Computed values

1. Fe2CoAl (space group #123): revPBE net spin moment 1.40 μ_B/atom
2. SnPtS4 (space group #12), -2% biaxial strain in the (100) plane: MACE-MPA-0+D3(BJ) (machine-learned potential) strain-induced change in total energy 8.975 meV atom⁻¹, average in-plane stress (tensile positive) -3.510 GPa
3. ordered ZrS0.5Se1.5, 2D form: GGA-PBE calculated electronic band gap 0.39 eV
4. HfS3 (hafnium trisulphide) (space group #11), +1.5% biaxial strain in the (001) plane: PBE+D3(BJ) unit-cell edge length a 5.121 Å, unit-cell parameter b 3.626 Å, c-axis lattice parameter 8.802 Å, mass density 5.625 g/cm³, mean nearest-neighbour (NN) spacing 2.335 Å, shortest S nearest-neighbour distance 2.085 Å [measured: HfS3 (P21/m): a = 5.092, b = 3.595, c = 8.967 Å (diffraction, on the paper's own axes); unstrained HfS3 (P21/m): density 5.7 g/cm³]
5. Au2BrF (space group #109): SevenNet-0+D3(BJ) (machine-learned potential) (remark: doubtful: it relaxed to a cell whose proportions differ from the given one's by over 8%) VRH shear modulus G 7.43 GPa, Young's modulus E in the Hill approximation 20.61 GPa, elastic modulus C11 37.60 GPa, elastic modulus C12 18.35 GPa, elastic modulus C13 27.24 GPa, elastic modulus C33 75.06 GPa
6. Nb2W2Mo (space group #8), -3% biaxial strain in the (001) plane: GGA-PBEsol average DOS within approximately ±0.2 eV of the Fermi level 0.491 states/eV per atom, strain-induced change in total energy 31.66 meV atom⁻¹, average in-plane stress (tensile positive) -10.62 GPa
7. 14H-carborundum, -1.2% biaxial strain in the (0001) plane: GGA-PBEsol volume 10.2 Å^3/atom [measured: unstrained SiC (P3m1): volume 10.35 Å³/atom (diffraction)]
8. hawleyite (cadmium monosulfide), +1% uniaxial strain along [001]: GGA-PBEsol strain-induced change in total energy 0.141 meV atom⁻¹, uniaxial tensile stress (negative in compression) 0.285 GPa
9. kieserite (MgH2SO5): GGA-PBEsol volume 9.9 Å^3/atom [measured: volume 9.89 Å³/atom (diffraction)]
10. ordered Ga0.75Al0.25N (space group #215), +0.5% uniaxial strain along [111]: rSCAN volume 11.4 Å^3/atom
11. RhCu3 (space group Cmmm), -0.75% biaxial strain in the (001) plane: PET-OMAD-S (machine-learned potential) (remark: without LO-TO splitting) highest optical phonon frequency at Γ 280 cm^-1
12. BN (boron nitride) (space group #42): optB88-vdW relative total energy (P63/mmc phase taken as zero) -0.53 meV atom⁻¹
13. ordered GaTe0.5Se0.5 (space group #156): r²SCAN+D3(BJ) (remark: doubtful) mass density 5.259 g/cm³
14. BiSb5Se3Te6, 2D form, -1.5% uniaxial strain along a shortest lattice vector: GGA-PBEsol hole effective mass (harmonic mean over directions) 0.223 m0, strain-induced change in total energy 1.415 meV atom⁻¹, in-plane uniaxial stress (+ tensile, − compressive) -1.000 N/m
15. TaNb4N5 (space group C2/m), at 5 GPa: MACE-MPA-0 (machine-learned potential) volume 11.0 Å^3/atom
16. ScSi2TaO8 (space group #119): SevenNet-0 (machine-learned potential) volume 10.7 Å^3/atom
17. Ti2CN (space group #123), +1.6% uniaxial strain along [100], other dimensions held: GGA-PBE average DOS within approximately ±0.2 eV of the Fermi level 0.327 states/eV per atom, mean Fermi velocity ⟨v_F⟩ 5.845 10⁵ m/s, strain-induced change in total energy 4.062 meV atom⁻¹, uniaxial tensile stress (negative in compression) 8.046 GPa
18. Ti2SiGe (space group Pmmm), +3% biaxial strain in the (001) plane: PET-OMat-S (machine-learned potential) strain-induced change in total energy 16.87 meV atom⁻¹, average in-plane stress (tensile positive) 4.508 GPa
19. ordered GaSe0.75S0.25, 2D form: PBE+D3(BJ) (remark: doubtful) ionization potential (IP) 5.96 eV
20. W2ReMoO8, 2D form, +0.75% biaxial strain in its plane: MACE-MPA-0 (machine-learned potential) strain-induced change in total energy 1.852 meV atom⁻¹, mean in-plane 2D stress (positive = tensile) 1.539 N/m
21. B2NSb (space group P3m1): GGA-PBEsol (remark: without LO-TO splitting) highest optical phonon frequency at Γ 946 cm^-1
22. RuSe2 (space group P63/mmc): PBE+rVV10L average DOS within approximately ±0.2 eV of the Fermi level 1.009 states/eV per atom, energy difference ΔE vs. the pyrite-type (Pa-3) polymorph 323.1 meV atom⁻¹
23. MgGaAlSe4 (space group I-4), at 1 GPa: AM05 m_e* 0.21 m0
24. TiNb3Al2C2 (space group #156), +2.4% biaxial strain in the (0001) plane: GGA-PBEsol unit-cell edge length a 3.143 Å, c-axis lattice parameter 13.60 Å, mass density 5.776 g/cm³, mean nearest-neighbour (NN) spacing 2.337 Å, shortest Nb nearest-neighbour distance 2.174 Å, longest center-to-vertex distance in the Nb coordination polyhedron 2.194 Å
25. IrPtGe2 (space group #31), at 9 GPa: PET-OMat-S (machine-learned potential) volume 15.6 Å^3/atom
26. Cu2MnSnTe4 (space group #121): optB86b-vdW (remark: doubtful: it includes the strain energy of another functional's geometry) E_form -0.06 eV per atom
27. Ti2N2O (space group #36): GGA-PBE m_e* 0.94 m0
28. IrHf2NbO8 (space group Cmm2), +2.4% uniaxial strain along [100]: LDA volume 11.8 Å^3/atom
29. AlB3N2P2, 2D form, +3% biaxial strain in its plane: GGA-PBE (remark: doubtful) ionization potential (IP) 5.65 eV
30. MgSnN2 (magnesium tin nitride) (space group #122): GLLB-SC hole effective mass (harmonic mean over directions) 0.554 m0
31. GeBi2Te4 (space group #119): GGA-PBE (remark: without LO-TO splitting) highest optical phonon frequency at Γ 99 cm^-1 [measured: GeBi2Te4 (R-3m): highest zone-centre phonon 152 cm⁻¹ (single crystal, 300 K, Raman scattering)]
32. A15 V3Si (space group Pm-3n), on the lattice of V3Ge: r²SCAN lowest optical phonon frequency at Γ (imaginary shown as negative) 85.80 cm^-1